Calculated properties

[HSE06 hybrid DFT] triclinic InSeO3H (P-1): calculated bandgap = 3.63 eV
[rVV10] triclinic C3H5N9 (P-1), -3% (001) biaxial strain: calculated bandgap = 3.08 eV
[GW (G0W0 from PBE)] CsCl-type RhIn (Pm-3m), -0.5% biaxial strain in the (110) plane: calculated bandgap = 0.00 eV
[GW (G0W0 from HSE06)] rhombohedral Mg2GaVO6 (R3): calculated bandgap = 4.25 eV
[DFT-LDA] orthorhombic Tl2Ni3Se4 (Fmmm), applied [010]–[100] shear of +3.6% (remark: doubtful: the gap is so narrow that the bands may be crossed or inverted): calculated bandgap = 0.03 eV
[DFT (PBEsol)] orthorhombic Cs2SrTe2 (Ibam): calculated bandgap = 1.99 eV
[WC] cubic ordered Sn0.5Si0.5O2 (F-43m): calculated bandgap = 3.11 eV
[r2SCAN meta-GGA] orthorhombic Mg5Ag6Cd (Immm): calculated bandgap = 0.00 eV
[HSE06+D3(BJ)] tetragonal Ni5AlSe2 (I4/mmm), +2.25% (001) biaxial strain: calculated bandgap = 0.00 eV
[HSE06@PBE] rhombohedral BiInF6 (R-3): calculated bandgap = 5.62 eV
[r2SCAN+D3(BJ)] orthorhombic CaCuO2 (Cmmm), -1.5% (010) biaxial strain: calculated bandgap = 0.00 eV [expt.: unstrained CaCuO2 (P4/mmm): band gap 1.5 eV]
[HSE06 hybrid DFT] rhombohedral Al3Se2 (R-3m): calculated bandgap = 0.00 eV
[DFT-LDA] CaAg2GeO4 (I222): calculated bandgap = 0.00 eV
[evGW0@r2SCAN] InAl3BN5 (Cm): calculated bandgap = 3.74 eV
[DSH] β-iron disilicide, -3% biaxial strain parallel to (010), zero out-of-plane strain: calculated bandgap = 1.59 eV [expt.: unstrained FeSi2 (beta (orthorhombic), Cmce): band gap 0.81 eV (single crystal, 70 K, optical transmission)]
[DFT (PBEsol)] monoclinic HfSc5Ru8In2 (P2/m): calculated bandgap = 0.00 eV
[DFT (PBEsol)] Ag4Pt (R-3m): calculated bandgap = 0.00 eV
[DD-RSH-CAM] monoclinic KCN5O2 (Cc): calculated bandgap = 6.62 eV
[HISS+SOC] Lu2AsTe (P63/mmc): calculated bandgap = 0.00 eV
[PBEsol+D3(BJ)] trigonal ordered In0.25Al0.75Sb0.75As0.25 (P3m1), +2% (11-20) biaxial strain: calculated bandgap = 0.00 eV
[HISS] trigonal Ta2TiGe3C6 (P3m1): calculated bandgap = 0.00 eV
[N12-SX] monoclinic Sn7STe6 (C2/m): calculated bandgap = 0.21 eV
[HSEsol] Ti4Mn2Rh4Au2Al3Ga (Fmm2): calculated bandgap = 0.00 eV
[DFT (PBEsol)] monoclinic NbRu3O8 (C2/m), +1% (001) biaxial strain: calculated bandgap = 0.00 eV